γ-indium(II) selenide by HSE06+D3(BJ) -> calculated widest gap near the Fermi level 1.191 eV, calculated gap between filled and empty levels 1.191 eV [experiment: band gap 1.32 eV (rhombohedral, indirect)]
Cs2AgF5 [P4/mmm], neutral missing F atom (5-fold site), 32 atoms/cell by HISS (remark: doubtful) -> calculated widest gap near the Fermi level 2.430 eV
ordered GaP0.75As0.25 [R3m], neutral missing Ga atom (site 5 of 8), 48 atoms/cell by LDA (remark: doubtful) -> calculated widest gap near the Fermi level 0.805 eV [experiment: GaP0.75As0.25 (alloy, F-43m): band gap 2.12 eV (300 K, indirect, single-crystal epitaxial film, optical measurement)]
ordered AlAs0.875Sb0.125 [Cm], neutral Al on the As site (site 4 of 7), 32 atoms/cell by MS-B86bl (remark: doubtful: the moment doesn't fit the electron count, so bands are partly filled on this k-mesh) -> calculated widest gap near the Fermi level 0.575 eV, calculated gap between filled and empty levels 0.000 eV
H4MnPO5F [P-1] by HSE06 -> calculated widest gap near the Fermi level 5.098 eV, calculated gap between filled and empty levels 5.098 eV, largest spin moment on one atom 4.460 μB
La2GaN3 [C2/c], Zn substituting for Ga, 1 in 4 by r2SCAN+D3(BJ)-ATM -> calculated widest gap near the Fermi level 1.793 eV, calculated gap between filled and empty levels 0.060 eV
kesterite copper zinc tin selenide by AK13 -> calculated widest gap near the Fermi level 1.095 eV, calculated gap between filled and empty levels 0.398 eV [experiment: band gap 1.0 eV]
Bi2OSF2 [Pmc21], Sb substituting for Bi (7-fold site), 1 in 8 by LDA -> calculated widest gap near the Fermi level 2.264 eV, calculated gap between filled and empty levels 2.264 eV
Al2SiSe [I-42d], As-on-Si substitution, 1 of 8 replaced by HSE06 -> calculated widest gap near the Fermi level 1.692 eV, calculated gap between filled and empty levels 0.000 eV
BeZn3O4 [Pmn2_1] by DD-RSH-CAM -> calculated widest gap near the Fermi level 5.203 eV, calculated gap between filled and empty levels 5.203 eV
lutetium vanadate [C2/c], Bi-on-vanadium substitution, 1 of 4 replaced by vdW-DF-cx -> calculated widest gap near the Fermi level 1.936 eV, calculated gap between filled and empty levels 1.936 eV [experiment: undoped LuVO4 (I41/amd): band gap 3.76 eV (optical absorption)]
Cd5Zn5S8Se2 [Cm], neutral missing Zn atom (site 4 of 5), 40 atoms/cell by PBEsol -> calculated widest gap near the Fermi level 1.125 eV, calculated gap between filled and empty levels 0.000 eV
Cd3Zn3Se2Te4 [Pm] by LDA -> calculated widest gap near the Fermi level 0.454 eV, calculated gap between filled and empty levels 0.454 eV
Na2SrO2 [P-3m1], Ba substituting for Sr, 1 in 6 by r2SCAN -> calculated widest gap near the Fermi level 3.349 eV, calculated gap between filled and empty levels 3.349 eV
In3Ga4AlSb8 [Pm], neutral In on the Ga site (site 4 of 4), 32 atoms/cell by HSE06 -> calculated widest gap near the Fermi level 0.452 eV, calculated gap between filled and empty levels 0.452 eV
BaLa2O4 [Fd-3m], Sr-on-Ba substitution, 1 of 4 replaced by DD-r2SCANH -> calculated widest gap near the Fermi level 6.043 eV, calculated gap between filled and empty levels 6.043 eV
Ru3Sn7 [Im-3m] by HSE06 (remark: doubtful) -> calculated widest gap near the Fermi level 0.230 eV [experiment: band gap 0 eV (metallic, no gap)]
TaPO5 [P4/nmm], neutral O interstitial, 28-atom cell by evGW0@PBEsol -> calculated widest gap near the Fermi level 5.063 eV, calculated gap between filled and empty levels 5.063 eV
RbMg4P2As [P4/mmm] by LDA -> calculated widest gap near the Fermi level 1.075 eV, calculated gap between filled and empty levels 1.075 eV
scheelite-type CaMoO4 [I41/a], Si substituting for O, 1 in 16 by r2SCAN (remark: doubtful) -> calculated widest gap near the Fermi level 1.251 eV [experiment: undoped CaMoO4 (tetragonal scheelite, I41/a): band gap 4.5 eV (single crystal, optical absorption)]
Be2HgZn3Te6 [Cm] by HSE06 -> calculated widest gap near the Fermi level 1.919 eV, calculated gap between filled and empty levels 1.919 eV
M-YTaO4 [C2/c], Fe substituting for Ta, 1 in 4 by HLE16 -> calculated widest gap near the Fermi level 0.881 eV, calculated gap between filled and empty levels 0.881 eV [experiment: undoped YTaO4 (C2/c): optical gap 5.0 eV (single crystal, absorption edge from Tauc plots of polarized transmittance)]
indium(III) phosphide, Ti-on-In substitution, 1 of 16 replaced by r2SCAN+rVV10 (remark: doubtful: the run may have ended in a false, metastable or unconverged electronic or spin state) -> calculated widest gap near the Fermi level 1.011 eV, calculated gap between filled and empty levels 0.000 eV [experiment: undoped InP (F-43m): band gap 1.34 eV (298 K)]
NaIrS2 [R-3m] by GAM -> calculated widest gap near the Fermi level 1.191 eV, calculated gap between filled and empty levels 1.191 eV
Sn4Ge4SSe7 [Pm] by HSE06 -> calculated widest gap near the Fermi level 1.062 eV, calculated gap between filled and empty levels 1.062 eV
Hf3N2O3 [Cmc21] by r2SCAN+D3(BJ) -> calculated widest gap near the Fermi level 3.729 eV, calculated gap between filled and empty levels 3.729 eV
Sr7H12Br2 [P-6] by r2SCAN+D3(BJ)-ATM -> calculated widest gap near the Fermi level 4.290 eV, calculated gap between filled and empty levels 4.290 eV
ScSbNi2O6 [R3] by OFR2 -> calculated widest gap near the Fermi level 1.817 eV, calculated gap between filled and empty levels 1.817 eV
orthorhombic beryllium silicon nitride [Pna2_1], Se-on-Be substitution, Se doping level: 12.5% by mTASK -> calculated widest gap near the Fermi level 2.502 eV, calculated gap between filled and empty levels 2.502 eV
zinc aluminum selenide [I4_1/amd], Te-on-Se substitution, 1 of 32 replaced by HSE06 -> calculated widest gap near the Fermi level 2.266 eV, calculated gap between filled and empty levels 2.266 eV [experiment: undoped ZnAl2Se4 (I-4): band gap 3.52 eV (13 K, optical energy gap)]
AgNCO [R-3] by DSH -> calculated widest gap near the Fermi level 6.116 eV, calculated gap between filled and empty levels 6.116 eV
angelellite (Fe4As2O11), Sn-on-Fe substitution (site 2 of 2), 1 of 8 replaced by r2SCAN (remark: not the ground state) -> calculated widest gap near the Fermi level 0.494 eV, calculated gap between filled and empty levels 0.000 eV